First-principles data

## aluminum orthoniobate (space group Cmmm, orthorhombic), +3% uniaxial strain along [001], other dimensions held
HSE06@PBE results
calculated band gap: 3.6 eV

## Ga4PN2Sb (space group I-42m, tetragonal)
PBE+D3(BJ) results
elastic Debye temperature θ_D: 325.4 K

## Hf3SnO8 (space group Pmm2), +2% uniaxial strain along [100]
DFT (PBE) results
maximum first-shell Hf–neighbour separation r_max: 2.075 Å
average strain perpendicular to the loading direction: -0.727 %

## Pt-Rh-Al compound PtRhAl4 (space group P4/mmm, tetragonal), +4.5% uniaxial strain along [100], other dimensions held
PET-MAD-S 1.6 (machine-learned potential) results
energy relative to the unstrained structure: 24.74 meV per atom
σ_uniaxial (tensile > 0): 9.931 GPa

## TaNbSe8 (space group P422), +0.8% biaxial strain in the (001) plane
DFT (PBE) results
atomic volume: 24 Å^3/atom

## Ge8SSe7 (space group Cm)
rev-vdW-DF2 results
m_e*: 0.24 m₀

## CuScSi2O6 (space group C2/c, monoclinic)
MACE-MPA-0 (machine-learned potential) results
formation energy from the elements: -2.7 eV per atom

## InGaAl2P4 (space group Pm), Pm order with 46% unlike pairs
DFT-LDA results
relative energy taking the Pm atomic ordering with 62% unlike-species pairs as zero: 0.062 meV per atom

## δ3-molybdenum mononitride, -1% biaxial strain in the (0001) plane
DFT (PBEsol) results
remark: doubtful: the cell may not be fully relaxed
d_min(Mo–first shell): 2.109 Å
maximum first-shell Mo–neighbour separation r_max: 2.195 Å

## YIn2GaN4 (yttrium indium gallium nitride) (space group Cm, monoclinic)
DFT (PBE) results
transverse wave speed c_T in a polycrystalline solid: 2.753 km s⁻¹
elastic Debye temperature θ_D: 368.7 K

## L12 trinickel silicide
DFT (PBE) results
remark: doubtful
electronic density of states near the Fermi level (within about 0.2 eV): 0.458 states/eV per atom

## 3C-SiC (space group F-43m)
PET-MAD-S 1.6 (machine-learned potential) results
bulk elastic modulus: 204 GPa
measured: bulk modulus = 224 GPa (β (cubic))

## ordered AlP0.25Sb0.25As0.5 (space group I-4, tetragonal), +1.6% biaxial strain in the (001) plane
GLLB-SC results
calculated lowest direct bandgap: 1.903 eV

## cubic BaSnO3 (space group Pm-3m)
DFT-LDA results
atomic volume: 14 Å^3/atom
measured: volume = 13.87 Å³/atom (diffraction)

## Mn-Co-Ga compound MnCoGa2 (space group I4/mmm, tetragonal), -2.25% uniaxial strain along [001]
DFT (PBEsol) results
magnetization M: 0.0 μB per atom
measured: unstrained MnCoGa2 (Fm-3m): saturation moment per atom = 0.335 μB (5 K, magnetometry)

## ordered Mg0.25Zn0.75Se (space group R3m, rhombohedral)
DFT (PBEsol) results
formation energy from the elements: -0.8 eV per atom

## Y2TlP3 (yttrium thallium phosphide) (space group P-6m2, hexagonal)
WC results
remark: doubtful: it includes the strain energy of another functional's geometry
formation energy from the elements: -0.8 eV per atom

## Pb2BiTaO6 (lead bismuth tantalum oxide) (space group R-3, rhombohedral)
DFT (PBE) results
frequency of the lowest Γ-point optical mode (negative values denote imaginary frequencies): 32.25 cm-1

## ScInO3 (space group P63/mmc), at 3 GPa
DFT (PBEsol) results
relative change in volume ΔV/V_0: -1.741 %

## SiO2 (space group P1), -3.6% biaxial strain in the (001) plane
non-SCC DFTB (tight binding) results
energy relative to the unstrained structure: 7.209 meV per atom
mean in-plane normal stress in the tension-positive convention: -2.071 GPa

## titanium(IV) carbide (space group P63mc, hexagonal)
DFT (PBE) results
calculated band gap: 0.3 eV

## Al2NP (space group P3m1, trigonal), at 1.5 GPa
PET-OMAD-S (machine-learned potential) results
atomic volume: 15 Å^3/atom

## NbO2 (space group I41/amd), at 6 GPa
rSCAN results
electronic density of states near the Fermi level (within about 0.2 eV): 0.221 states/eV per atom

## GeSi7C8 (space group P3m1), -1.5% uniaxial strain along [0001]
DFT (PBE) results
lattice parameter along the a axis: 3.117 Å
c: 20.10 Å
density ρ: 3.587 g cm⁻³
nearest-neighbor distance averaged over all atoms: 1.886 Å
d_min(Si–first shell): 1.875 Å
maximum first-shell Si–neighbour separation r_max: 1.901 Å